Compound; Symmetry; Case; Method; V/N [Å3/atom]; experiment
NiFe; C2/m; +1.5% (001) biaxial strain; SevenNet-l3i5 (machine-learned potential); 11.5; unstrained NiFe (P4/mmm): volume 11.49 Å³/atom (diffraction)
TiSi3C4; P3m1; -; rev-vdW-DF2; 11.1; -
ordered Mg0.375Zn0.625O; Pm; -; PBEsol+D3; 11.8; -
Sr3ZrHfTiO9; Amm2; -1.5% (100) biaxial strain; r²SCAN; 13.1; -
Ni3Sb; P63/mmc; -; DFT-LDA; 12.2; Ni3Sb (Pmmn): volume 13.02 Å³/atom (diffraction)
ordered InTe0.5Se0.5; Cm; -; MACE-MPA-0+D3(BJ) (machine-learned potential); 32.3; -
InGa5N6; P3m1; -; MACE-MPA-0 (machine-learned potential); 12.3; -
La2ZrTiO7; Cmc21; -1% uniaxial strain along [100]; MACE-MPA-0 (machine-learned potential); 14.1; -
ZrNi; P4/nmm; at 7.5 gigapascals; PET-OMAD-S (machine-learned potential); 15.1; ZrNi (Cmcm) at ambient pressure: volume 16.65 Å³/atom (diffraction)
SbGaSe2Te; Cm; +3.6% uniaxial deformation along [001]; PBE+D3(BJ); 25.6; -
Mn6AgZnN2; P4/mmm; +1.6% uniaxial deformation along [100]; MACE-MPA-0 (machine-learned potential); 11.8; -
MgCoTi2O6; R3; -; GGA-PBE; 10.5; -
ordered GaP0.5As0.5; Cm; +1.2% (010) biaxial strain; GGA-PBEsol; 21.9; -
ordered LiTa0.5Nb0.5O3; Amm2; at 5 gigapascals; SevenNet-0 (machine-learned potential); 13.6; -
YScN2; Cm; -; PET-MAD-S 1.6+D3(BJ) (machine-learned potential); 12.9; -
NbMoCN; P3m1; -; GGA-PBE; 10.7; -